Computed values

Crystal	Symmetry	System	measured	Method	Result
CaCN2	R-3m	at 4 GPa	CaCN2 (R-3m) at ambient pressure: volume = 14.54 Å³/atom (diffraction)	DFT (PBEsol)	atomic volume 13.5 Å³ per atom
rocksalt TiC	-	+1.6% (001) biaxial strain	-	optB88-vdW	electronic density of states near the Fermi level (within about 0.2 eV) 0.148 states/eV per atom; orientationally averaged unscreened plasma frequency 3.499 eV; ab-plane unscreened plasma frequency 3.519 eV; bare c-axis plasma frequency ω$_p$,c 3.459 eV; bulk resistivity × MFP, directional mean 24.36 10⁻¹⁶ Ω m²; ρλ perpendicular to the c-axis 24.01 10⁻¹⁶ Ω m²